Calculated properties

LiMn2GaO6 (space group P31c)
functional: r2SCAN+U
ΔHf: -2.0 eV per atom

BaBi2Sb (space group P-3m1)
functional: optB86b-vdW
ΔHf: -0.5 eV per atom

Hf3Mo2Ga4 (space group P6_3/mcm)
functional: DFT (r2SCAN)
ΔHf: -0.4 eV per atom

Mn3Ru3BAs2 (space group P-62m)
functional: DFT (r2SCAN)
ΔHf: -0.4 eV per atom

CuCrF6 (space group R32)
functional: r2SCAN+U
ΔHf: -2.4 eV per atom

CeB6 (space group Pm-3m)
functional: DFT (PBE)
ΔHf: -0.5 eV per atom
experimental value: formation enthalpy = -351.46 kJ/mol (298 K)

TlLaTe2 (space group R3m)
functional: DFT (r2SCAN)
ΔHf: -1.3 eV per atom

CsBe4As3 (space group P4/mmm)
functional: r2SCAN+rVV10
ΔHf: -0.4 eV per atom

CeMgF6 (space group P21/c)
functional: r2SCAN+U
ΔHf: -3.9 eV per atom

Mo3S7I4 (space group R3)
functional: DFT (r2SCAN)
ΔHf: -0.5 eV per atom

NiTa2Se7 (space group C2/m)
functional: r2SCAN+rVV10
ΔHf: -0.7 eV per atom

Cs4AgAu3 (space group P4/mmm)
functional: DFT (r2SCAN)
ΔHf: -0.2 eV per atom

Fe3S4 (space group I-42m)
functional: DFT (r2SCAN)
ΔHf: -0.5 eV per atom

monoclinic LiYO2
functional: DFT (r2SCAN)
ΔHf: -3.2 eV per atom

half-Heusler ZrCoBi
functional: DFT (PBE)
ΔHf: -0.4 eV per atom

LiLuMo2O8 (space group I-4)
functional: DFT (r2SCAN)
ΔHf: -2.6 eV per atom

Tl2HSBr (space group P2_1/m)
functional: r2SCAN+rVV10
ΔHf: -0.6 eV per atom

LiTe (space group P42/mcm)
functional: DFT (r2SCAN)
ΔHf: -0.7 eV per atom

MnSn(BO3)2 (space group R-3)
functional: PBE+U
ΔHf: -2.4 eV per atom

HgCdAsBr2 (space group P2_1/c)
functional: r2SCAN+rVV10
ΔHf: -0.6 eV per atom

ScVBi (space group I4/mmm)
functional: DFT (PBE)
ΔHf: -0.2 eV per atom

BaRh3B2 (space group P6/mmm)
functional: DFT (r2SCAN)
ΔHf: -0.5 eV per atom

LaCrO3 (space group Pnma)
functional: DFT (PBE)
ΔHf: -2.8 eV per atom
experimental value: formation enthalpy = -1536 kJ/mol (298.15 K, from solid-state cell emf measured at 875-1175 K)

LiVPO3F4 (space group P1)
functional: r2SCAN+U
ΔHf: -2.8 eV per atom